Calculated properties

PET-MAD-S 1.6 (machine-learned potential) run on CdZnPF (P-6m2) finished: V/N = 18.5 Å³/atom
PBE+D3 run on theta-aluminum(III) oxide finished: harmonic average of the effective mass of holes over crystal directions = 3.924 m0
GGA-PBEsol run on ordered Hf0.5Ti0.5MoO4 (P2/m), under uniaxial strain of +1.5% in the [001] direction, other dimensions fixed finished: density of states within about 0.4 eV of the Fermi energy = 0.451 states/eV per atom, spin polarization P close to the Fermi level = 74.57 %, highest spin moment of any atom = 0.964 μ_B, elastic strain energy = 2.276 meV atom⁻¹, applied uniaxial stress (σ > 0 for tension) = 4.072 GPa
r²SCAN run on Sr2PdHgO4 (strontium palladium mercury oxide) (P4/mmm) (remark: doubtful) finished: density of states within about 0.2 eV of the Fermi energy = 0.156 states/eV per atom
SevenNet-0+D3(BJ) (machine-learned potential) run on half-Heusler TiNiSn (F-43m) finished: V/N = 16.9 Å³/atom [experimental value: volume = 17.44 Å³/atom (diffraction)]
PET-MAD-S 1.6 (machine-learned potential) run on Cs2TiF6 (cesium hexafluorotitanate(IV)) (P-3m1) finished: E_form = -3.58 eV atom⁻¹
r²SCAN run on LaB6 (lanthanum hexaboride) (Pm-3m), at 4 GPa finished: density of states within about 0.2 eV of the Fermi energy = 0.120 states/eV per atom
GGA-PBE run on ordered HgS0.5Te0.5 (P4/mmm) finished: V/N = 25.6 Å³/atom
TPSS run on ZnB4Ge (Pmmm), constrained to the ZnB4Sn lattice finished: density of states within about 0.2 eV of the Fermi energy = 0.241 states/eV per atom
GGA-PBE run on Ti2Ni2AlP (titanium nickel aluminum phosphide) (R3m) finished: calculated min. direct gap = 0.347 eV
PET-OMat-S (machine-learned potential) run on Li2TaNbO6 (R3), -3% uniaxial strain along [0001] finished: V/N = 10.8 Å³/atom
mBJ run on ScAgHf2O6 (scandium silver hafnium oxide) (I-42m) (remark: doubtful) finished: harmonic average of the effective mass of holes over crystal directions = 1.820 m0
MACE-MPA-0 (machine-learned potential) run on ZrVSi4 (P2) finished: lowest Γ-point phonon frequency excluding acoustic modes (imaginary reported as negative) = 128.7 cm⁻¹
MACE-MPA-0 (machine-learned potential) run on Cd4NiSe5 (cadmium nickel selenide) (R3m), at 2 GPa finished: V/N = 26.6 Å³/atom
LDA run on chalcopyrite silver gallium disulfide (I-42d) finished: calculated electronic band gap = 1.09 eV [experimental value: band gap = 2.73 eV]
GGA-PBE run on PbZn5S6 (lead zinc sulfide) (P3m1), constrained to the HgZn5S6 lattice finished: electron band mass = 0.76 m0
GGA-PBEsol run on InSn2NbO6 (indium tin niobium oxide) (P4/mmm), constrained to the InPb2NbO6 lattice (remark: doubtful) finished: electron band mass = 0.44 m0
GGA-PBE run on Tm5Fe9P7 (Amm2) finished: E_form = -0.72 eV atom⁻¹
GGA-PBE run on Mg3AsBi (Cmme), at 4 GPa finished: V/N = 24.5 Å³/atom
MS2 run on TiSiO4 (P63mc) (remark: doubtful: it includes the strain energy of another functional's geometry) finished: E_form = -2.97 eV atom⁻¹
GGA-PBEsol run on ScAlSiO (R-3m) finished: density of states within about 0.2 eV of the Fermi energy = 0.130 states/eV per atom
LDA run on Al3PN2 (Cmc21) finished: calculated min. direct gap = 2.488 eV
GGA-PBE run on Ca4PdO6 (calcium palladium oxide) (R-3c), (0001) in-plane biaxial strain of -3.6% finished: V/N = 12.4 Å³/atom
rev-vdW-DF2 run on ordered Sn0.25Ge0.75Cl2 (P-6m2) finished: harmonic average of the effective mass of holes over crystal directions = 2.305 m0
PET-MAD-S 1.6+D3(BJ) (machine-learned potential) run on ZnTe (zinc telluride) (P6222) finished: V/N = 25.4 Å³/atom [experimental value: ZnTe (F-43m): volume = 28.08 Å³/atom (diffraction)]
r²SCAN run on ordered InP0.25As0.25Sb0.5 (R3m) (remark: doubtful) finished: density of states within about 0.2 eV of the Fermi energy = 0.029 states/eV per atom
GGA-PBE run on PdCuSnBi intermetallic (Pmm2) finished: density of states within about 0.2 eV of the Fermi energy = 0.472 states/eV per atom
GGA-PBE run on ordered SnS0.25Se0.25Te0.5 (P2/m) finished: V/N = 29.4 Å³/atom
PBE+D3(BJ) run on Mo2S3Se (Cm) finished: unit cell dimension a = 12.30 Å, lattice constant b = 3.184 Å, c-axis length = 5.510 Å, calculated density = 5.713 g/cm³, mean nearest-neighbor separation = 2.418 Å, conventional-cell β = 98.45 deg
GFN1-xTB (tight binding) run on SnSi5Ge6 (P3m1) (remark: doubtful: so small a gap may close between the k-points) finished: calculated electronic band gap = 0.04 eV
PET-OMAD-S+D3(BJ) (machine-learned potential) run on PbGeSiN4 (Pm) finished: V/N = 12.6 Å³/atom
r²SCAN run on Ca2Si2AsP2Cl3 (Cm), constrained to the Ca2Si2AsP2Br3 lattice finished: calculated min. direct gap = 0.287 eV